DFT results

## YGeTaO6 in P4_2nm, No. 102
DFT-PBEsol results
θD from elastic constants: 531.9 K

## ScC2 in C2/c, No. 15
DFT-r2SCAN results
θD from elastic constants: 542.0 K

## Ag3Sr in P6_3/mmc, No. 194
MACE-MPA-0 (machine-learned potential) results
θD from elastic constants: 154.6 K

## MnAl2TiO6 in R3
DFT-r2SCAN results
remark: not the ground state
θD from elastic constants: 763.5 K

## MnCoP2 in P4/mmm, at 6 GPa
DFT-PBEsol results
θD from elastic constants: 583.4 K

## ordered Ta1.5Nb1.5Pt in Pmm2, No. 25
DFT-PBEsol results
θD from elastic constants: 331.6 K

## IrLaSi2 in Cmcm, No. 63
DFT-PBEsol results
θD from elastic constants: 315.4 K

## Lu3CP in Cmcm, No. 63
DFT-r2SCAN results
θD from elastic constants: 320.8 K

## Al6CuRh5 in Cmmm, No. 65
DFT-r2SCAN results
θD from elastic constants: 442.1 K

## GaCd2LiSe4 in I-4, No. 82
DFT-PBEsol results
θD from elastic constants: 204.9 K

## PbSrBa2S4 in P2/m, No. 10, lattice fixed to that of Ba2SrCaS4
DFT-PBEsol results
θD from elastic constants: 259.9 K

## AlMg2 in Cmcm, No. 63
EAM (force field) results
θD from elastic constants: 415.6 K

## Cd2HgS3 in Imm2
DFT-r2SCAN results
θD from elastic constants: 193.7 K

## VAs2 in I4/mmm, No. 139
DFT-PBEsol results
θD from elastic constants: 419.1 K

## Ru6FeW in P4/mmm, No. 123
MACE-MPA-0 (machine-learned potential) results
remark: not the ground state
θD from elastic constants: 475.8 K

## NbTaHf in P3m1, No. 156
DFT-PBEsol results
θD from elastic constants: 240.9 K
measured: NbTaHf (alloy, Im-3m): Debye temperature 189 K (calorimetric, relaxation calorimetry)